Calculated properties

According to PBE, Sr3MoO6 in P21/c (no spin) has a theoretical minimum direct band gap of 2.50 eV.
According to PBE, CoCs5O4 in I-4 has a magnetic moment per atom of 0.43 μB/atom.
At the r²SCAN level, Cr3Li5O8 in C2 shows a maximum local magnetic moment of 2.00 μ_B, a magnetisation μ0M of 0.61 T and an E(lowest non-FM order) − E(FM) of 6 meV per magnetic atom.
According to PBE, Al4CO4 in Cmc2_1 has a magnetic moment per atom of 0.00 μB/atom.
At the r²SCAN+U level, NiSO4·H2O in C2/c shows a maximum local magnetic moment of 1.74 μ_B, a magnetisation μ0M of 0.00 T and an E(lowest non-FM order) − E(FM) of -2 meV per magnetic atom.
According to r²SCAN, RuMn2Ge in P4/mmm has a maximum local magnetic moment of 3.59 μ_B, a magnetisation μ0M of 0.00 T, a magnitude of the spin polarisation of the Fermi-level density of states of 0.0 % and an E(lowest non-FM order) − E(FM) of -93 meV per magnetic atom.
At the r²SCAN level, Au3Zn in Imma shows a V/N of 16.7 Å³ per atom. In experiments on Au3Zn (Cmce), the volume is 16.26 Å³/atom (diffraction).
At the PBE level, Ta6Si2B in Amm2 shows a V/N of 15.6 Å³ per atom.
At the HSE06 level, NiCrO3 in R-3 shows a theoretical minimum direct band gap of 2.05 eV.
According to r²SCAN+rVV10, InNaS2 in Cm has a V/N of 20.6 Å³ per atom. When InNaS2 (R-3m) is measured, the volume is 20.76 Å³/atom (diffraction).
At the r²SCAN+U level, TiMnO2F4 in P1 shows a bulk modulus B0 of 47 GPa.
At the PBEsol level, BiPbTi6 in Pm-3 shows a magnetic moment per atom of 0.00 μB/atom.